## HoCoO3 (space group Pnma)
DFT (PBEsol) results
volume: 10 Å³ per atom
observed: volume 10.27 Å³/atom (diffraction)

## rock-salt SSr, geometry from r2SCAN plus rVV10 nonlocal correlation
G0W0 from r2SCAN results
theoretical least direct gap: 4.91 eV
observed: smallest direct gap 4.83 eV (NaCl type, single crystal, 2 K, direct gap at X point)

## monoclinic CrO4Sr
DFT (r2SCAN) results
lattice constant a: 6.734 Å
lattice constant b: 7.392 Å
lattice constant c: 8.595 Å
cell angle β: 126.57 degrees
observed: a = 7.065, b = 7.376, c = 6.741 Å (monazite-type, P21/n setting, powder XRD, on the paper's own axes)

## rock-salt ClLi
HSEsol results
theoretical least direct gap: 7.83 eV
observed: band gap 9.5 eV (approximate, exciton absorption not clearly separated, optical absorption)

## monoclinic Cs2Hg3I8 (cesium mercury iodide) (space group Cm), geometry from r2SCAN plus rVV10 nonlocal correlation
CAM-B3LYP results
theoretical least direct gap: 5.15 eV

## monoclinic CuF2
PBE0 results
spin moment of Cu: 0.82 μB
observed: ordered moment 0.75 μB (monoclinic distorted rutile, for Cu, neutron powder diffraction)

## cubic BaO3Zr (space group Pm-3m), based on the r2SCAN crystal structure
QSGW with the vertex results
theoretical least direct gap: 6.24 eV
observed: smallest direct gap 5.3 eV (cubic perovskite, Gamma-Gamma)

## orthorhombic Ba2SmInTe5 (barium samarium indium telluride) (space group Cmc2_1)
vdW-DF3-opt2 results
lattice constant a: 4.565 Å
lattice constant b: 20.200 Å
lattice constant c: 14.072 Å
observed: a = 4.535, b = 20.151, c = 14.086 Å (153 K, diffraction, on the paper's own axes)